Computed values

When CsRbCd2As2 in P4mm is calculated with GGA-PBEsol, the polycrystalline shear modulus in the Voigt-Reuss-Hill approximation is 14.07 GPa, the Hill-averaged Young's modulus is 34.90 GPa, the second-order elastic constant C11 is 59.10 GPa, the second-order elastic constant C12 is 10.46 GPa and the second-order elastic constant C13 is 12.50 GPa.
As measured, unstrained HgS (P3221) has a volume of 23.55 Å³/atom (diffraction). When alpha-HgS (under biaxial strain of +1% in the (0001) plane) is calculated with r2SCAN+D3(BJ), the cell volume per atom is 24 Å3/atom.
We ran GGA-PBEsol on ZrMo3Ge2 in I4mm and found that its enthalpy of formation is -0.2 eV atom⁻¹.
When MgTi₂Rh₃ in P4/mmm, No. 123 is calculated with PET-OMat-S (machine-learned potential), the second-order elastic constant C44 is 62.82 GPa, the νH is 0.373, the longitudinal wave velocity of the polycrystalline aggregate is 4.952 km s⁻¹, the vt (polycrystal) is 2.228 km s⁻¹ and the Debye temperature from elastic constants is 302.5 K.
When La4Hg3Ga in R-3m is calculated with r2SCAN meta-GGA, the enthalpy of formation is -0.6 eV atom⁻¹.
We ran HSE06 hybrid DFT on TaMo₂ in Fd3̄m, No. 227 and found that its enthalpy of formation is 0.0 eV atom⁻¹.
We ran DFT-LDA on NaMgSb in F4̄3m, No. 216 and found that its second-order elastic constant C44 is 23.45 GPa, its νH is 0.245, its longitudinal wave velocity of the polycrystalline aggregate is 4.385 km s⁻¹, its vt (polycrystal) is 2.548 km s⁻¹ and its Debye temperature from elastic constants is 282.0 K.
Experimentally, unstrained NiFe (alloy, Fm-3m) has an ordered moment of 2.6 μB (for Fe, neutron diffuse scattering). When L10 NiFe in P4/mmm, No. 123 ([001], [100] shear strain component = +1.2%) is calculated with TPSS, the density of states N(E) averaged over approximately EF ± 0.2 eV is 0.603 states/eV per atom, the average vF is 4.754 10⁵ m/s, the near-EF spin polarization is -43.42 %, the largest atomic spin magnetic moment is 2.633 Bohr magnetons, the energy difference ΔE with respect to the unstrained lattice is 0.707 meV/atom and the shearing stress (τ) is 1.694 GPa.
When Zr₃S₂Se₄ in R3, No. 146 (pressurized to 1 GPa) is calculated with SevenNet-l3i5+D3(BJ) (machine-learned potential), the lowest zone-centre optic mode frequency (negative when imaginary) is 69.25 cm⁻¹.
When Mo₂TiTe₆ in R3̄, No. 148 is calculated with r2SCAN meta-GGA (remark: doubtful: it includes the strain energy of another functional's geometry), the enthalpy of formation is -0.3 eV atom⁻¹.
We ran GGA-PBEsol on Cd₂GeTe₄ in I4̄, No. 82 and found that its lowest zone-centre optic mode frequency (negative when imaginary) is 42.36 cm⁻¹.
Experimentally, BiInS3 (Pnma) has a band gap of 1.3 eV (film, 500 nm, optical absorption). We ran HISS+SOC on BiInS3 in Cmc21 and found that its calculated bandgap is 1.8 eV.
We ran r2SCAN meta-GGA on HfZr₄Ag in P4/mmm, No. 123 and found that its e-ph resistivity at 300 K (I ∥ ab) is 55.85 uOhm cm, its ρc (phonon-limited, 300 K) is 121.4 uOhm cm, its λ is 0.923 and its electron mean free path at 300 K is 2.265 nm.
We ran DFT-LDA on Rb2NaInCl6 in Fm-3m and found that its cell volume per atom is 26 Å3/atom.
When Mo₂Si₃C₅ in R3m, No. 160 is calculated with HSE06 hybrid DFT, the cell volume per atom is 11 Å3/atom.
We ran r2SCAN meta-GGA on Li₂YAlO₄ in I4̄2m, No. 121 and found that its calculated bandgap is 5.9 eV.